{"compound": "copper metasilicate", "space_group": "No. 51", "system": "Ti substituting for Cu, 1 in every 6 substituted", "method": "HSE06+D3(BJ)", "remark": "not the ground state; doubtful", "calculated largest Eg near the Fermi energy [eV]": 1.629, "expt.": "undoped CuSiO3 (dehydrated dioptase, R-3): band gap = 3.52 eV (powder, 300 K, UV-VIS reflectance)"}